{"formula": "Ni2Pt3", "sg": "R-3m", "xc": "DFT (r2SCAN)", "remark": "metallic, and in good metals electrons carry most of the heat", "B/G ratio": 2.43, "longitudinal sound velocity [km/s]": 4.60, "v_t [km/s]": 2.37, "average acoustic velocity [km/s]": 2.66, "Debye temperature [K]": 330, "minimum lattice thermal conductivity [W m-1 K-1]": 0.90}
{"formula": "Sc3CSbN", "sg": "P-3m1", "xc": "DFT (r2SCAN)", "remark": "metallic, and in good metals electrons carry most of the heat", "B/G ratio": 1.60, "longitudinal sound velocity [km/s]": 6.54, "v_t [km/s]": 3.81, "average acoustic velocity [km/s]": 4.23, "Debye temperature [K]": 502, "minimum lattice thermal conductivity [W m-1 K-1]": 1.3}
{"formula": "Ca5LaMg6", "sg": "Immm", "xc": "DFT (r2SCAN)", "remark": "metallic, and in good metals electrons carry most of the heat", "B/G ratio": 1.75, "longitudinal sound velocity [km/s]": 4.76, "v_t [km/s]": 2.71, "average acoustic velocity [km/s]": 3.02, "Debye temperature [K]": 284, "minimum lattice thermal conductivity [W m-1 K-1]": 0.57}
{"formula": "FeTiO4", "sg": "I-4m2", "xc": "r²SCAN+U", "remark": "metallic, and in good metals electrons carry most of the heat", "B/G ratio": 2.64, "longitudinal sound velocity [km/s]": 7.79, "v_t [km/s]": 3.91, "average acoustic velocity [km/s]": 4.38, "Debye temperature [K]": 583, "minimum lattice thermal conductivity [W m-1 K-1]": 1.7}
{"formula": "La4Bi2O", "sg": "I4/mmm", "xc": "r²SCAN+rVV10", "remark": "metallic, and in good metals electrons carry most of the heat", "B/G ratio": 2.20, "longitudinal sound velocity [km/s]": 3.65, "v_t [km/s]": 1.94, "average acoustic velocity [km/s]": 2.17, "Debye temperature [K]": 209, "minimum lattice thermal conductivity [W m-1 K-1]": 0.44}
{"formula": "TaMo2Te4Se2", "sg": "R3m", "xc": "r²SCAN+rVV10", "remark": "metallic, and in good metals electrons carry most of the heat", "B/G ratio": 1.47, "longitudinal sound velocity [km/s]": 3.19, "v_t [km/s]": 1.90, "average acoustic velocity [km/s]": 2.11, "Debye temperature [K]": 216, "minimum lattice thermal conductivity [W m-1 K-1]": 0.46}
{"formula": "YVO4", "sg": "Cmcm", "xc": "DFT (r2SCAN)", "B/G ratio": 1.98, "longitudinal sound velocity [km/s]": 5.63, "v_t [km/s]": 3.09, "average acoustic velocity [km/s]": 3.45, "Debye temperature [K]": 417, "minimum lattice thermal conductivity [W m-1 K-1]": 1.1}
{"formula": "Y8BSe3S4", "sg": "R-3m", "xc": "DFT (r2SCAN)", "remark": "metallic, and in good metals electrons carry most of the heat", "B/G ratio": 1.58, "longitudinal sound velocity [km/s]": 5.61, "v_t [km/s]": 3.29, "average acoustic velocity [km/s]": 3.65, "Debye temperature [K]": 386, "minimum lattice thermal conductivity [W m-1 K-1]": 0.86}
{"formula": "Zr6NbZn5", "sg": "Immm", "xc": "DFT (r2SCAN)", "remark": "metallic, and in good metals electrons carry most of the heat", "B/G ratio": 3.14, "longitudinal sound velocity [km/s]": 4.73, "v_t [km/s]": 2.24, "average acoustic velocity [km/s]": 2.52, "Debye temperature [K]": 282, "minimum lattice thermal conductivity [W m-1 K-1]": 0.73}
{"formula": "Zr3PSe3", "sg": "P21/m", "xc": "DFT (r2SCAN)", "remark": "metallic, and in good metals electrons carry most of the heat", "B/G ratio": 1.54, "longitudinal sound velocity [km/s]": 4.85, "v_t [km/s]": 2.86, "average acoustic velocity [km/s]": 3.17, "Debye temperature [K]": 335, "minimum lattice thermal conductivity [W m-1 K-1]": 0.74}
{"formula": "TlCr4VS8", "sg": "Cm", "xc": "DFT (r2SCAN)", "B/G ratio": 1.58, "longitudinal sound velocity [km/s]": 4.97, "v_t [km/s]": 2.91, "average acoustic velocity [km/s]": 3.23, "Debye temperature [K]": 363, "minimum lattice thermal conductivity [W m-1 K-1]": 0.86}
{"formula": "LaRu4Sb12", "sg": "Im-3", "xc": "DFT (r2SCAN)", "remark": "metallic, and in good metals electrons carry most of the heat", "B/G ratio": 1.84, "longitudinal sound velocity [km/s]": 4.69, "v_t [km/s]": 2.63, "average acoustic velocity [km/s]": 2.93, "Debye temperature [K]": 302, "minimum lattice thermal conductivity [W m-1 K-1]": 0.67, "expt.": "Debye temperature 275 K (single crystal, calorimetric, relaxation calorimetry)"}